DFT results

Within PBE+U, EuCuZn4 (Cmmm) is found to have an enthalpy of formation of -0.12 eV atom⁻¹. Within GGA-PBE, Sn5S2SeTe2 (#107) (at 4.5 GPa) is found to have a lattice parameter along the a axis of 4.225 Å, a unit cell dimension c of 30.07 Å, a density of 6.136 g/cm3, a mean NN distance of 2.826 Å, a shortest Te–neighbor distance in the first coordination shell of 2.969 Å and a distance from tellurium to the furthest atom in its first coordination sphere of 3.200 Å. RhCuAl4 (#97) (-1% uniaxial strain along [001]) was studied in PET-OMAD-S (machine-learned potential), where its volume equals 14.8 Å³ per atom. Within GGA-PBEsol, TaNb4C5 (#12) (+3% uniaxial strain along [010]) is found to have a volume of 11.2 Å³ per atom. Within LAK, TiAl2 (#63) is found to have a calculated Eg of 0.00 eV. Ca2GdCo6Zn9 (#191) was studied in PBE+U, where its enthalpy of formation equals -0.17 eV atom⁻¹. Within MACE-MPA-0 (machine-learned potential), La5YO9 (#146) is found to have a volume of 16.1 Å³ per atom. Within GGA-PBEsol, Th2Zn17 (#166) is found to have a volume of 15.6 Å³ per atom. Experiment gives Th2Zn17 (R-3m) a volume of 16.35 Å³/atom (diffraction). Sn2GeSi (#156) (+0.75% biaxial strain in the (0001) plane) was studied in DFT-LDA, where its strain energy per atom equals 1.361 meV per atom and its half-trace of the in-plane stress tensor (compression negative) equals 1.093 GPa. Within PBE+D3(BJ), MgZnTe2 (#156) is found to have a volume of 30.4 Å³ per atom. CrNb3C2N2 (P-6m2) was studied in GGA-PBE (remark: not the ground state), where its calculated Eg equals 0.00 eV. Within PET-OMat-S (machine-learned potential), Fe2RhCo (#63) (-1.5% biaxial strain in the (001) plane) is found to have a strain energy per atom of 5.806 meV per atom and a half-trace of the in-plane stress tensor (compression negative) of -5.053 GPa. Within PBE+D3, MgZnO2 (#166) (-1.2% uniaxial strain along [0001]) is found to have a volume of 9.6 Å³ per atom. KYAg8 (C2/m) (-4.5% biaxial strain in the (001) plane, other dimensions held) was studied in GGA-PBE, where its density of states N(E) averaged over approximately EF ± 0.2 eV equals 0.360 states/eV per atom and its half-trace of the in-plane stress tensor (compression negative) equals -7.309 GPa. Within PBE+D3(BJ), TiPt2Se6 (P-3m1) (-1.2% biaxial strain in the (0001) plane) is found to have a volume of 20.3 Å³ per atom. Within GGA-PBE, X1-Lu2SiO5 (-1.5% biaxial strain in the (001) plane) is found to have a distance from silicon to the furthest atom in its first coordination sphere of 1.676 Å and a lattice strain perpendicular to the (001) planes of 1.531 %.